Calculated properties

According to SevenNet-l3i5 (machine-learned potential), monoclinic hafnium zirconium titanium oxide HfZrTi2O8 (Cm, #8) has a volume of 13.3 Å³/atom. At the LDA level, rhombohedral CaFeSb2O6 (R3, #146) shows a largest spin moment on one atom of 3.498 μB. According to r2SCAN+SOC, rhombohedral Y7LuC3N (R3m, #160) (at 4.5 GPa) has a volume of 21.0 Å³/atom. According to r2SCAN, tetragonal calcium magnesium antimonide CaMgSb2 (I4/mmm, #139) has a lowest optical phonon at the zone centre (negative if imaginary) of -100.7 cm⁻¹. At the EAM (force field) level, TaAlW2Mo2 (I4/mmm) shows an elastic constant C44 of 95.32 GPa, a Poisson's ratio (Hill average) of 0.323, a longitudinal speed of sound in a polycrystal of 5.144 km/s, a transverse speed of sound in a polycrystal of 2.629 km/s and an elastic Debye temperature of 344.3 K. According to PBEsol, Nb2Fe3Co (P63/mmc) (at 8 GPa) has a volume of 12.0 Å³/atom. According to r2SCAN, tetragonal NaV2S2O (P4/mmm, #123) has a density of 3.311 g/cm³, a mean distance to the nearest neighbour of 2.366 Å, a lattice constant a of 3.905 Å, a lattice constant c of 6.742 Å and a mean distance from the Na site to its 22 nearest neighbours of 3.623 Å. According to TM, NbV2Se4Te2 (P3m1) (on the lattice of NbMo2Se4Te2) has a density of states within about 0.2 eV of the Fermi level of 0.541 states/eV per atom, a spin polarisation near the Fermi level of -20.21 % and a largest spin moment on one atom of 0.971 μB. At the HSE06 level, monoclinic strontium yttrium sulfide SrY2S4 (P2/m, #10) shows a calculated smallest direct gap of 2.554 eV, a shear modulus (Hill average) of 32.44 GPa, a Young's modulus (Hill average) of 80.01 GPa, a Poisson's ratio (Hill average) of 0.233, a longitudinal speed of sound in a polycrystal of 5.197 km/s and a transverse speed of sound in a polycrystal of 3.065 km/s. Experiment gives SrY2S4 (orthorhombic, Pnma) a band gap of 3.1 eV. At the PBEsol level, orthorhombic ordered Cd0.6Mg0.4Se (Imm2, #44) shows a volume of 27.4 Å³/atom. According to PET-OMat-S (machine-learned potential), trigonal La-Mn-Sn compound La9Mn2Sn3 (P-3m1, #164) has a lowest optical phonon at the zone centre (negative if imaginary) of -97.01 cm⁻¹. According to r2SCAN, rhombohedral francium cesium silver antimonide FrCs2Ag3Sb2 (R-3m, #166) (remark: without LO-TO splitting) has a highest zone-center phonon frequency of 194 cm-1. At the GW (G₀W₀@HSE06) level, cubic AgBC4As4 (P-43m, #215) shows an onset of strong absorption (10 per μm) of 5.006 eV, a reflectance at 589 nm of 10.45 %, a refractive index at 589 nm of 1.956, an extinction coefficient at 589 nm of 0.000, a refractive index at 193 nm of 1.242 and an extinction coefficient at 193 nm of 1.273. According to TM, tetragonal yttrium manganese cobalt silicide Y2Mn3CoSi4 (P-4m2, #115) has a net magnetic moment of 0.66 μB/atom. According to PET-OMAD-S (machine-learned potential), trigonal Rh-Sn compound RhSn4 (P3_121, #152) (at 1 GPa) has a volume of 22.4 Å³/atom. At the PBEsol level, tetragonal InScB2N4 (I-42m, #121) shows an elastic constant C33 of 467.8 GPa, an elastic constant C44 of 21.96 GPa, a Poisson's ratio (Hill average) of 0.377, a longitudinal speed of sound in a polycrystal of 7.619 km/s, a transverse speed of sound in a polycrystal of 3.385 km/s and an elastic Debye temperature of 534.8 K. At the N12-SX level, hexagonal calcium silver arsenide CaAgAs (P6_3mc, #186) shows a volume of 21.8 Å³/atom. Experiment gives CaAgAs (P-62m) a volume of 21.32 Å³/atom (diffraction). According to r2SCAN, tetragonal Ti-Mn-Fe compound TiMn2Fe5 (I4/mmm, #139) (+1.5% biaxial strain in the (001) plane) (remark: doubtful) has a strain normal to the (001) plane of -1.561 %. At the PBEsol level, Sc2BiSb (P-6m2) shows a density of states within about 0.4 eV of the Fermi level of 0.288 states/eV per atom and an energy relative to the P3m1 order with 25% unlike pairs of 0.308 meV/atom. According to PBEsol, tetragonal Pt-Ni-Cu-Al compound PtNi2Cu2Al5 (P4mm, #99) has a bulk modulus of 159 GPa. At the r2SCAN level, orthorhombic LaCu2BiO2S2 (Cmm2, #35) shows a mean electron effective mass of 0.53 m_e. At the AK13 level, rhombohedral magnesium mercury zinc telluride Mg2HgZn2Te5 (R3m, #160) shows a mean electron effective mass of 0.20 m_e. At the AM05 level, orthorhombic ordered Zn0.75Mg0.25S (Cmmm, #65) shows a calculated band gap of 0.00 eV. Measurements on Zn0.75Mg0.25S (alloy, P63mc) find a band gap of 3.95 eV (film, 300 K, optical transmission). According to HISS, LaBi2O4Cl (P4/mmm) (+1% biaxial strain in the (001) plane, other dimensions held) has an onset of strong absorption (10 per μm) of 4.320 eV, a reflectance at 589 nm of 14.36 %, a refractive index at 589 nm of 2.220, an extinction coefficient at 589 nm of 0.000, a refractive index at 193 nm of 2.807 and an extinction coefficient at 193 nm of 1.036.